Simulation summary

Experimentally, the (110) surface of AlSb (F-43m) has an electron affinity of 3.65 eV (single crystal, (110) face, photoelectric threshold minus gap).
Task: estimate the LAK result for the (110) facet of cubic aluminum antimonide (AlSb) [F-43m] (6.5 Å slab).
Answer: electron affinity 4.96 eV

Task: estimate the LDA result for the (11-20) facet of trigonal In3PAs2 [P3m1] (4.3 Å slab).
Answer: electron affinity 3.73 eV

Q: What does r²SCAN give for the (11-20) surface of Al2NP [R3m] (6.9 Å film)?
A: The electron affinity is 3.67 eV.

Q: What does rev-vdW-DF2 give for a free-standing 2D crystal of ordered InSb3Se3Te2.5S0.5?
A: The electron affinity is 4.95 eV.

Q: What does HSE give for the (10-10) surface of Al2InGa3Sb6 [P31m] (19.7 Å film)?
A: The electron affinity is 3.73 eV.

Q: What does GGA-PBE give for the (11-20) surface of InAl4Sb5 [R3m] (4.5 Å film)?
A: The electron affinity is 3.69 eV.

Task: estimate the HSE result for the (010) surface of SnGeO4 [P21/c] (9.3 Å film).
Answer: electron affinity 5.98 eV

Task: estimate the LDA result for the (110) facet of c-BAs (15.3 Å slab).
Answer: electron affinity 4.89 eV

Task: estimate the HSE result for the (100) facet of tetragonal ordered Zr0.5Ti0.5O2 [I-4m2] (5.9 Å slab).
Answer: electron affinity 3.59 eV

Experimentally, MgO (rocksalt, Fm-3m) has an electron affinity of 0.85 eV (300 K).
Task: estimate the HSE result for the (10-10) facet of wurtzite MgO (8.6 Å slab).
Answer: electron affinity 2.23 eV

Task: estimate the LDA result for the (101) facet of tetragonal Bi2O2Se [I4/mmm] (11.0 Å slab).
Answer: electron affinity 3.47 eV

Q: What does PBE+D3(BJ) give for a free-standing 2D crystal of monoclinic InGa5Te5Se [Cm] (layer count 1) (remark: doubtful)?
A: The electron affinity is 3.84 eV.

Q: What does GGA-PBEsol give for the (10-11) facet of rhombohedral scandium oxide (Sc2O3) [R-3c] (6.6 Å slab)?
A: The electron affinity is 3.34 eV.

When BaO (Fm-3m) is measured, the electron affinity is 0.57 eV (powder, quoted from Tsou and Hensley).
Task: estimate the HSE06@PBE result for the (110) facet of rock-salt BaO (7.9 Å slab).
Answer: electron affinity 0.99 eV

Q: What does GGA-PBEsol give for the (110) facet of tetragonal Rb4HCl3 [P4/mmm] (12.9 Å slab)?
A: The electron affinity is 0.94 eV.

Q: What does GGA-PBE give for the (100) facet of orthorhombic ordered Cd0.2Zn0.8S0.2Te0.8 [Imm2] (6.5 Å slab)?
A: The electron affinity is 3.66 eV.

Q: What does LDA give for the (11-20) facet of rhombohedral Bi [R-3m] (6.9 Å slab)?
A: The electron affinity is 4.57 eV.

Task: estimate the LDA result for a free-standing 2D crystal of monoclinic ordered W0.5Mo0.5SSe [Cm] (layer count 1).
Answer: electron affinity 4.26 eV

Experiment gives SiO2 (amorphous) an electron affinity of 0.9 eV (298 K).
Q: What does LDA give for the (001) surface of stishovite (SiO2) [P42/mnm] (5.3 Å film)?
A: The electron affinity is 3.75 eV.

Q: What does LDA give for the (11-20) facet of hexagonal strontium silver arsenide (SrAgAs) [P63/mmc] (8.9 Å slab)?
A: The electron affinity is 3.68 eV.

Task: estimate the HSE06@PBE result for a free-standing 2D crystal of trigonal ZrSSe [P3m1] (3L) (remark: doubtful).
Answer: electron affinity 4.72 eV

Q: What does GGA-PBEsol give for Cr substituting for Mo in a sheet of WMoO4 (1 in 6) (remark: doubtful)?
A: The electron affinity is 5.66 eV.

Q: What does GGA-PBEsol give for the (010) facet of orthorhombic LaAsTe [Pnma] (4.1 Å slab)?
A: The electron affinity is 4.54 eV.

Q: What does PBE+D3(BJ) give for a free-standing 2D crystal of monoclinic indium gallium selenide (In2GaSe3) [Cm] (2L)?
A: The electron affinity is 4.45 eV.

Q: What does RPBE give for the (11-20) facet of rhombohedral ordered In0.2Ga0.8Sb [R3m] (6.6 Å slab)?
A: The electron affinity is 4.28 eV.

Q: What does HSE give for a free-standing 2D crystal of Si3H (fluorine replacing the outermost hydrogen)?
A: The electron affinity is 5.57 eV.

Task: estimate the GGA-PBE result for the (010) facet of orthorhombic Cd2HgSeTe2 [Imm2] (9.2 Å slab).
Answer: electron affinity 4.29 eV

Task: estimate the GGA-PBEsol result for a (001) film of HfZrO4 (about 8 Å thick ({101} on the underlying tetragonal axes), with Se for the outermost O).
Answer: electron affinity 4.97 eV

Q: What does LDA give for the (100) facet of orthorhombic ordered In0.6Al0.4As [Imm2] (8.4 Å slab)?
A: The electron affinity is 4.23 eV.

When Y2O3 (Ia-3) is measured, the electron affinity is 1.84 eV.
Q: What does GGA-PBE give for the (0001) facet of rhombohedral yttrium oxide (Y2O3) [R-3c] (5.1 Å slab)?
A: The electron affinity is 1.32 eV.

As measured, BN (cubic, F-43m) has an electron affinity of -0.3 eV.
Task: estimate the r²SCAN result for the (110) facet of c-BN (3.8 Å slab).
Answer: electron affinity 5.38 eV

Task: estimate the GGA-PBE result for the (110) facet of orthorhombic Cs2SnBr2I4 [Imm2] (6.9 Å slab).
Answer: electron affinity 4.89 eV